BLYP predicts that B2AsSb [No. 160] has a hole effective mass m_h* harmonically averaged over directions of 0.227 m₀.
PBE+D4 gives Ga2AlSb3 [No. 156] (33% unlike-species pairs, P3m1 ordering) (remark: doubtful: the cell isn't fully relaxed) a formation energy per atom of -0.09 eV per atom.
AM05 predicts that MnNbSn2 [No. 4] has a net magnetization of 0.68 μB per atom.
MACE-MPA-0 (machine-learned potential) gives NaBiTe2 [No. 141] (shear strain of +6.75% between the [110] and [001] directions) (remark: doubtful: the cells may differ in a second way, such as a distortion that only some of them made, so their differences needn't come from the stated change) a strain energy per atom of -1.441 meV/atom and a shearing stress (τ) of 0.521 GPa.
SevenNet-l3i5+D3(BJ) (machine-learned potential) predicts that Nb2O5 [No. 55] has a ΔE (vs. I4/mmm phase) of -71.39 meV/atom.
DFT-LDA gives layered α-LiAlO2 ((11-20) biaxial strain, ε = -0.5%) a lowest optical phonon frequency at Γ (imaginary shown as negative) of 271.7 cm⁻¹, an average electronic part of the relative permittivity of 3.084 and a long-wavelength index of refraction (isotropic average) of 1.756. In the lab, unstrained LiAlO2 (phase not stated) shows a refractive index of 1.606 (at 589 nm, along c).
EAM (force field) gives CoFe [No. 221] (at 6 GPa) a V/N of 11.0 Å3/atom. Experiment gives CoFe (Pm-3m) at ambient pressure a volume of 11.66 Å³/atom (diffraction).
WC gives a two-dimensional (2D) nanosheet of Ti2Te3S a calculated E_gap of 0.00 eV.
GFN1-xTB (tight binding) gives Al2PAs [R3m] a bulk modulus B of 69 GPa.
GGA-PBE predicts that SrHgPI [No. 25] has a calculated density of 5.197 g/cm^3, an average nearest-neighbour interatomic distance of 2.856 angstrom, a cell length a of 4.597 angstrom, a b lattice parameter of 6.088 angstrom, a lattice constant c of 5.093 angstrom and a mean distance d_avg of the 6 nearest atoms from the I site of 3.506 angstrom.
PBEsol+SOC predicts that Nb2SeS [P-6m2] (remark: doubtful: it includes the strain energy of another functional's geometry) has a formation energy per atom of -0.90 eV per atom.
r²SCAN gives Ni2AlFe [No. 123] a net magnetization of 0.98 μB per atom.
GGA-PBEsol predicts that HfZr3Se8 [No. 166] has a DOS near E_F (about ±0.4 eV) of 0.370 states/eV per atom.
HSEsol gives Ba3ZrTi2O9 [No. 25] a calculated E_gap of 3.54 eV.
GGA-PBE predicts that MgCdZn2O4 [No. 38] (uniaxial ε_[010] = +1.5%, ε_⊥ = 0) has a lowest optical phonon frequency at Γ (imaginary shown as negative) of 57.54 cm⁻¹.
PET-OMat-S (machine-learned potential) gives TaCoAl2 [No. 139] (remark: not the ground state) a lowest optical phonon frequency at Γ (imaginary shown as negative) of 133.2 cm⁻¹.
SevenNet-0 (machine-learned potential) gives Sn4S5Se3 [No. 8] ((001) biaxial strain, ε = -1.6%) a V/N of 25.3 Å3/atom.
WC gives Hf2Ni2GeSi3 [No. 6] a DOS near E_F (about ±0.2 eV) of 0.546 states/eV per atom.
rVV10 gives GeTe [F-43m] a V/N of 38.8 Å3/atom. Experimentally, GeTe (Fm-3m) has a volume of 27.16 Å³/atom (diffraction).
GGA-PBEsol predicts that Na4Ca2CS2 [No. 123] (remark: doubtful: it includes the strain energy of another functional's geometry) has a formation energy per atom of -0.23 eV per atom.
r²SCAN predicts that Zr3Co3Ge2Si [No. 174] (remark: doubtful) has a net magnetization of 0.33 μB per atom.
PET-OMat-S (machine-learned potential) predicts that FeNi3CuAl3 [No. 99] has a lowest optical phonon frequency at Γ (imaginary shown as negative) of 116.8 cm⁻¹.
PET-OMAD-S+D3(BJ) (machine-learned potential) predicts that cadmium thiogallate (CdGa2S4) has a formation energy per atom of -0.79 eV per atom.
PBEsol+D3 predicts that CaZn3O4 [No. 156] has a hole effective mass m_h* harmonically averaged over directions of 1.176 m₀.
GGA-PBE gives TiTa3NbC5 [R3m] a formation energy per atom of -0.71 eV per atom.
PET-OMat-S (machine-learned potential) gives Al3Ga2Sb3As2 [R3m] (remark: without LO-TO splitting) a highest Γ-point phonon frequency of 350 cm⁻¹.
GGA-PBE gives EuAg5 [No. 191] a V/N of 21.8 Å3/atom. When it is measured, the volume is 21.17 Å³/atom (diffraction).
GGA-PBEsol predicts that Bi2ScAlO6 [P4/mmm] has a hole effective mass m_h* harmonically averaged over directions of 1.563 m₀.
r²SCAN predicts that SiC2 [No. 164] ((0001) biaxial strain, ε = +1%) has a strain energy per atom of 3.086 meV/atom and a mean in-plane normal stress in the tension-positive convention of 5.725 GPa.
GGA-PBE gives RbLaGe2O6 [P4/mmm] (on the lattice of RbLaSn2O6) a DOS near E_F (about ±0.2 eV) of 0.102 states/eV per atom.
r²SCAN gives PbPd2O3 [No. 65] a calculated E_gap of 0.00 eV.
r²SCAN gives CuTe2I [P21/c] (+6.75% shear strain between [001] and [010]) a calculated E_g (direct) of 0.979 eV. As measured, unstrained CuTe2I (P21/c) has an optical gap of 1.2 eV (single crystal, 298 K, spectral reflectance).